When Fe2(PO4)Cl [#70] is calculated with r2SCAN+U, the volume is 13.4 A^3/atom. Measurements on Fe2(PO4)Cl (C2/c) find a volume of 13.54 Å³/atom (diffraction). We ran r²SCAN on BaLaNbVO6 [Pccm] and found that its total magnetic moment per atom is 0.00 μB per atom.